{"compound": "In₂FeSi", "space_group": "No. 129", "method": "DFT-r2SCAN", "atomic volume [Å^3/atom]": 18}
{"compound": "ScZr2N3I2", "space_group": "R3m", "method": "r²SCAN+rVV10", "atomic volume [Å^3/atom]": 19}
{"compound": "SiP2O7", "space_group": "R-3", "method": "DFT-r2SCAN", "atomic volume [Å^3/atom]": 12, "lab value": "SiP2O7 (P21/c): volume = 11.01 Å³/atom (diffraction)"}
{"compound": "NiFe₂MgSc₄", "space_group": "No. 139", "method": "DFT-r2SCAN", "atomic volume [Å^3/atom]": 18}
{"compound": "Mn₃ZnTe₄", "space_group": "No. 129", "method": "r²SCAN+rVV10", "atomic volume [Å^3/atom]": 28}
{"compound": "CrAlCoBSe₆", "space_group": "No. 12", "method": "r²SCAN+rVV10", "atomic volume [Å^3/atom]": 19}
{"compound": "CrAuF₃", "space_group": "No. 59", "method": "r²SCAN+U", "atomic volume [Å^3/atom]": 14}
{"compound": "SnPdFe₂", "space_group": "No. 63", "method": "DFT-r2SCAN", "atomic volume [Å^3/atom]": 15}
{"compound": "Ca2AlOsO6", "space_group": "P21/c", "method": "DFT-r2SCAN", "atomic volume [Å^3/atom]": 11}
{"compound": "Ga₄Co₂Fe", "space_group": "No. 166", "method": "DFT-r2SCAN", "atomic volume [Å^3/atom]": 13}
{"compound": "NiMgSi₂O₆", "space_group": "No. 14", "method": "r²SCAN+U", "atomic volume [Å^3/atom]": 10}
{"compound": "CoSrN", "space_group": "No. 57", "method": "DFT-PBEsol", "atomic volume [Å^3/atom]": 17}